Simulation summary

Calculations on ordered Ta0.75Nb0.25C (Pm-3m) with r2SCAN meta-GGA yield a cell volume per atom of 11.1 Å³/atom.
With HSE06@PBE, we obtain for Ga3P2As(010) (Imm2) (5.9 Å film) an ionisation energy of 5.54 eV.
With MACE-MPA-0 (machine-learned potential), we obtain for TiW(100) (Cmmm) (9.4 Å film) a surface energy of 2.46 J/m².
As measured, LiNbO3 (R3c) has a bulk modulus of 112 GPa. With PET-OMat-S (machine-learned potential), we obtain for ferroelectric LiNbO3 (R3c) a bulk modulus of 106 GPa.
Calculations on tetragonal NaNbO3 (P4/mbm) with MACE-MPA-0+D3(BJ) (machine-learned potential) yield an elastic constant C44 of 79.32 GPa.
Experimentally, W0.5Mo0.5Se2 (monolayer, P63/mmc) has an optical gap of 1.57 eV (monolayer, 300 K, photoluminescence). Calculations on the point defect V_Se^{0} (next to 3 Mo) in ordered W0.5Mo0.5Se2 (P-6m2) (24-atom cell) with HSE06 hybrid DFT yield a calculated width of the largest electronic gap close to EF of 0.636 eV and a calculated energy gap between occupied and unoccupied states of 0.636 eV.
Calculations on Cd4Zn2Te3S3 (C2) with DFT (PBEsol) yield a cell volume per atom of 27.0 Å³/atom.
With DFT-LDA, we obtain for BiSb(11-20) (R3m) (11.0 Å film) a surface energy of 0.51 J/m².
With DFT (PBEsol), we obtain for KRbWCl6 (F-43m) a density of states within about 0.4 eV of the Fermi energy of 0.796 states/eV per atom.
Calculations on the (100) surface of PdAu (P4/nmm) (4.3 Å film) with DFT-LDA yield a work function Φ of 5.34 eV.
Calculations on P substituting for Se in Na2MgSe2 (Ibam) (1 in 12) with r2SCAN meta-GGA yield a net μ_spin per cell of 0.999 μ_B and a largest on-site spin moment of 0.326 μ_B.
With DFT (PBE), we obtain for ordered Si1.5Ge0.5C(100) (C2) (15.2 Å film) a surface energy of 0.88 J/m².
With PBE+D3, we obtain for an atomically thin sheet of Sb2Te3 (R-3m) (2 layers) an energy of cleavage of 0.37 J/m².
Calculations on ordered ScAl1.5Ga0.5 (R-3m) with PET-OMAD-S (machine-learned potential) yield a bulk modulus of 83 GPa.
Calculations on the point defect Si_N (next to 4 Al and 2 Sc) in ordered Sc0.6Al0.4N (C2/m) (1 in 15) with SevenNet-l3i5 (machine-learned potential) yield a substitutional energy of 5.62 eV.
With DFT (PBE), we obtain for the point defect Sb_S in HgS (P3221) (1 in 12) (remark: doubtful) a net μ_spin per cell of 1 μ_B and a largest on-site spin moment of 0.249 μ_B.
Calculations on a neutral N vacancy (site 1 of 8) in SnGe2Si3N8 (Pm) (28-atom cell) with DFT (PBEsol) yield a mean outward NN displacement Δr around the defect of -0.086 angstrom and a maximum atomic displacement in the host lattice of 0.589 angstrom.
Calculations on AlGa2P3 (Cmc21) with DFT-LDA (remark: doubtful: it includes the strain energy of another functional's geometry) yield an excess enthalpy over a mechanical mixture of P63mc GaP and P63mc AlP of 2.465 meV/atom.
Calculations on W2Ag(001) (Fmmm) (13.9 Å film) with r²SCAN+rVV10 yield a density of states within about 0.2 eV of the Fermi energy of 0.767 states/eV per atom.
Experiment gives TiO2 (rutile, P42/mnm) an electron affinity of 4 eV (single crystal, vacuum-reduced n-type, derived using Au work function 4.9 eV, Au Schottky barrier height). Calculations on TiO2(001) (Pnma) (4.5 Å film) with TPSS yield an electron affinity χ of 4.02 eV.
With DFT (PBEsol), we obtain for the point defect Si_C^{0} (site 2 of 2) in ordered Ge0.5Si0.5C (R3m) (28-atom cell, from the pure elements) (remark: doubtful: it includes the strain energy of another functional's geometry) a defect formation energy of 0.89 eV.
When BaTiO3 (Amm2) is measured, a = 3.99, b = 5.669, c = 5.682 Å (diffraction, on the paper's own axes). With DFT (PBEsol), we obtain for orthorhombic BaTiO3 (under -1.6% of biaxial strain in the (001) plane) a length of lattice vector a of 3.898 angstrom, a cell parameter along the b axis of 5.593 angstrom and a cell length c of 5.743 angstrom.
With DFT-LDA, we obtain for Mg3Al3Cd (Cm) a density of states within about 0.4 eV of the Fermi energy of 0.374 states/eV per atom and an excess enthalpy over a mechanical mixture of C2/m Mg3Al4 and C2/m Mg3Cd4 of 11.73 meV/atom.
With DFT-LDA, we obtain for Na2Au(101) (I4/mcm) (6.5 Å film) a surface energy of 0.48 J/m².